Calculated properties

CdScInSe4 in P222 was studied in PBE, where its mean distance from Sc to its 4 nearest neighbours equals 2.601 Å.
A neutral Zr vacancy in ZrN in P63/mmc (36-atom cell) was studied in LDA, where its density of states within about 0.4 eV of the Fermi level equals 0.275 states/eV per atom.
the Ni3Cu(111) surface in Pm-3m (slab thickness = 10.1 Å) was studied in PET-OMat-S (machine-learned potential), where its surface energy equals 1.91 J/m2.
MgZnNi4O8 in I-4 was studied in rSCAN (remark: doubtful: the cell and its end members may not have kept one structure), where its energy of mixing from MgNi2O4 and ZnNi2O4 in the I41/a structure equals -5.707 meV/atom.
Within PET-OMat-S+D3(BJ) (machine-learned potential), Sn3TiS7Se in Cm is found to have a volume of 22.0 Å³/atom.
Within PBE, the Al3Ga2Sb4As(11-20) surface in R3m (slab thickness = 4.3 Å) is found to have a mean distance to the nearest neighbour of 2.579 Å, a distance between the film's outermost nuclei of 2.878 Å and a shortest distance between two atoms of 2.422 Å.
Within PET-OMAD-S (machine-learned potential), the (11-20) surface of trigonal BaSi2 in P-3m1 (4.1 Å film) is found to have a surface energy of 0.67 J/m2.
Within PBEsol, PbIn6Sr3As5 in P31m (short dopant–dopant distance) is found to have a calculated gap between filled and empty levels of 0.000 eV.
Within vdW-DF-cx, Al substituting for Zn (site 3 of 3) in Zn3In2S6 in P3m1 (1 in 9) (remark: doubtful: it includes the strain energy of another functional's geometry) is found to have a substitution energy of 0.47 eV.
Within r²SCAN, the neutral point defect As_Ga (site 2 of 2) in AlGaAs2 in R3m (cell size N_atoms = 32) is found to have a net spin moment of the cell of 0.001 μB and a largest spin moment on one atom of 0.000 μB.
HfCu2P2 in P-3m1 was studied in r²SCAN, where its density of states within about 0.4 eV of the Fermi level equals 0.122 states/eV per atom.
Within PBEsol, the neutral point defect Vac_Mg in cubic dimagnesium germanide (Mg-rich environment, 24 atoms per supercell) (remark: doubtful) is found to have a formation energy of 1.70 eV.
Within PBE, the NbVCN(11-20) surface in P3m1 (slab thickness = 8.7 Å) is found to have a mean distance to the nearest neighbour of 2.034 Å, a distance between the film's outermost nuclei of 7.292 Å and a shortest distance between two atoms of 1.887 Å.
Within PBEsol, the Al3CuCo(11-20) surface in P3m1 (slab thickness = 8.1 Å) is found to have a surface energy of 1.79 J/m2.
Within MS2, the CSi3(11-20) surface in R3m (slab thickness = 9.9 Å) (remark: doubtful: it includes the strain energy of another functional's geometry) is found to have a surface energy of 0.90 J/m2.
The (001) surface of WMo2 in I4/mmm (4.7 Å film) was studied in PBEsol, where its surface energy equals 3.79 J/m2.
the rocksalt hafnium(III) nitride(001) surface (slab thickness = 4.5 Å) was studied in RPBE (remark: doubtful: it includes the strain energy of another functional's geometry), where its surface energy equals 1.40 J/m2.
A sheet of InSbSeTe2 in R3m (2 layers) was studied in LDA (remark: doubtful), where its ionization energy equals 4.77 eV.
Cd6S5Se in P3m1 was studied in PBE0@PBE, where its calculated widest gap near the Fermi level equals 2.385 eV and its calculated gap between filled and empty levels equals 2.385 eV.
A freestanding sheet of CuAgI2 in P21/m (1-layer-thick film) was studied in PBE+D3(BJ), where its cleavage energy equals 0.34 J/m2.
Within PBEsol, ReSTe in I-4m2 is found to have a calculated gap between filled and empty levels of 0.037 eV.
The neutral point defect Ti_Cu in AlCuTi2 in Pmmm (32-atom cell, chemical potentials of the pure elements) was studied in PBE (remark: doubtful: it includes the strain energy of another functional's geometry), where its formation energy equals 1.00 eV.
Bi substituting for Sn (next to 3 S and 3 Se) in a sheet of Sn3S2Se4 (1 in 9) was studied in HSE06, where its ionization energy equals 6.51 eV.
Within AM05, the neutral point defect Vac_Ag (site 3 of 3) in Ag2Mg in C2/m (Ag-rich environment, 36 atoms per supercell) (remark: doubtful: it includes the strain energy of another functional's geometry) is found to have a formation energy of 1.18 eV.
Cs2GeCl6 in Fm-3m was studied in r²SCAN (remark: doubtful: it includes the strain energy of another functional's geometry), where its formation energy equals -1.64 eV/atom. In experiments on it, the formation enthalpy is -1451 kJ/mol (single crystal, 298 K).
Within r²SCAN, the W2TaSi6(100) surface in C2/m (slab thickness = 4.0 Å) is found to have a calculated band gap of 0.00 eV.
Within PBE, a sheet of In3AlGa2Se4Te2 (remark: doubtful) is found to have an electron affinity of 3.93 eV.
Ga2In4P3SbAs2 in Cm was studied in PBE+rVV10L (remark: doubtful: it includes the strain energy of another functional's geometry), where its energy of mixing from In4Ga2P3Sb3 and In4Ga2P3As3 in the Cm structure equals 10.34 meV/atom.
The (010) surface of SnGe2C3 in Imm2 (20.0 Å film, hydrogen-capped) was studied in r²SCAN, where its ionization energy equals 4.34 eV.
Within r2SCAN+D3(BJ), the neutral point defect Vac_Zn in ZnMg3O4 in Pm-3m (cell size N_atoms = 32) is found to have a calculated widest gap near the Fermi level of 3.755 eV and a calculated gap between filled and empty levels of 0.000 eV.
ε-tantalum(III) nitride in P-62m was studied in PET-MAD-S 1.6 (machine-learned potential), where its volume equals 11.5 Å³/atom. Experiment gives it a volume of 11.34 Å³/atom (diffraction).
Within PW91, Sc4Al3Cu in Im-3m (remark: doubtful: it includes the strain energy of another functional's geometry) is found to have an energy of mixing from ScCu and ScAl in the Pm-3m structure of 11.81 meV/atom.